DFT results

According to HSE06, orthorhombic tridymite (SiO2) (space group C2221) (+0.8% uniaxial strain along [100]) has a mean atomic volume of 15.7 Å^3/atom. Experiment gives unstrained SiO2 (C2221) a volume of 15.08 Å³/atom (diffraction).
At the r²SCAN level, Pd3SnSe5 (space group R3) shows a mean atomic volume of 20.5 Å^3/atom.
At the HSE06 level, CdZn3Se4 (space group R3m) shows a mean atomic volume of 24.5 Å^3/atom.
At the AM05 level, Zr₂CuP (space group Amm2) shows a mean atomic volume of 16.6 Å^3/atom.
According to HSE06, ZnGe2O5 (space group C2/c) has a mean atomic volume of 11.3 Å^3/atom.
According to r²SCAN, HfZr₂Pt₃Zn₃ (space group Amm2) has a mean atomic volume of 17.3 Å^3/atom.
According to GFN1-xTB (tight binding), ordered Sn₀.₁Ge₀.₃Si₀.₆ (space group I4̄m2) has a mean atomic volume of 23.5 Å^3/atom.
According to GGA-PBEsol, NiCu3 (space group C2/m) has a mean atomic volume of 11.0 Å^3/atom.
At the HSE06 level, InGaPAs (space group R3m) (-4.5% biaxial strain in the (0001) plane) shows a mean atomic volume of 22.7 Å^3/atom.
According to PET-OMat-S (machine-learned potential), GaO (space group Immm) (+3% biaxial strain in the (001) plane) has a mean atomic volume of 14.7 Å^3/atom.
According to mBEEF, NaO (space group P6₃/mmc) (at 4.5 GPa) has a mean atomic volume of 11.4 Å^3/atom. In experiments on NaO (P-62m) at ambient pressure, the volume is 12.48 Å³/atom (diffraction).
According to MACE-MPA-0 (machine-learned potential), GeO₂ (space group I4₁/amd) has a mean atomic volume of 10.8 Å^3/atom. Experiment gives GeO2 (P42/mnm) a volume of 9.26 Å³/atom (diffraction).
At the vdW-DF-C09 level, Zn₃Se₂Te (space group I4̄m2) shows a mean atomic volume of 25.0 Å^3/atom.
According to HSE06, Au₂CdSiSeTe₃ (space group Cm) has a mean atomic volume of 29.4 Å^3/atom.
According to PET-MAD-S 1.6 (machine-learned potential), ordered Sn₀.₅Ge₀.₂₅Si₀.₂₅ (space group Fmm2) (-1% biaxial strain in the (100) plane) has a mean atomic volume of 29.1 Å^3/atom.
According to r²SCAN, HgSe (space group P3221) (-1.5% uniaxial strain along [1-100]) has a mean atomic volume of 27.6 Å^3/atom. When unstrained HgSe (F-43m) is measured, the volume is 28.07 Å³/atom (diffraction).